Crystal & Space group & System & Theory & Remark & Highest spin magnetic moment among all atomic sites [Bohr magnetons] & measured \\
\hline
CrSBr & Pmmn & - & HSE06 & - & 3.106 & ordered moment = 3.09 μB (for Cr, at 1.8 K, by neutron diffraction, on a powder) \\
α-sodium ferrite & - & - & r2SCAN & not the ground state & 3.972 & NaFeO2 (β, Pna21): ordered moment = 4.2 μB (for Fe, 290 K) \\
Sc$_{2}$MnSe$_{4}$ & I4$_{1}$/amd & - & r2SCAN & - & 4.395 & Sc2MnSe4 (Fd-3m): ordered moment = 3.57 μB (for Mn, 1.25 K, neutron powder diffraction) \\
Ga2CS & R3m & neutral Ga vacancy (3-fold site), 28-atom cell & rVV10 & - & 0.165 & - \\
β-silicon nitride & - & C replacing N (site 1 of 2), 1/16 substitution & optB86b-vdW & - & 0.355 & - \\
LiCrSSe & R3m & (11-20) slab, 3.6 Å thin film & vdW-DF-cx & - & 2.916 & - \\
NiSnO2Cl2 & Pmm2 & - & rev-vdW-DF2 & - & 1.503 & - \\
arsenic(III) iodide (AsI$_{3}$) & - & Cd replacing As in a sheet, 1/8 substitution & LDA & - & 0.062 & - \\
LiCrPBr & P3m1 & (11-20) slab, 3.5 Å thin film & HSEsol & - & 3.336 & - \\
Ba2CoO4 & Pnma & - & r2SCAN & not the ground state & 2.905 & Ba2CoO4 (P21/c): ordered moment = 2.69 μB (for Co, at 5 K, by neutron diffraction, on a single crystal) \\
MgZnF$_{4}$ & Cmmm & neutral F vacancy (next to 2 Mg and 1 Zn), biaxial ε$_{∥}$ = -2% on (001) ≡ {001}_tet, 24 atoms/cell & PBE & - & 0.124 & - \\
MgNiO2 & R-3m & - & PBE & - & 1.559 & - \\
MgFeClI$_{2}$Br & - & 2D sheet & PBEsol & - & 3.393 & - \\
copper chromium disulfide (CuCrS$_{2}$) & R3m & (11-20) slab, 6.9 Å thin film & SCAN & - & 2.955 & - \\
Y$_{2}$InN$_{3}$ & Immm & neutral Y vacancy, periodic cell with 30 atoms & WC & - & 0.260 & - \\
BiFe$_{2}$AlO$_{6}$ & R3 & - & PBE & - & 3.490 & - \\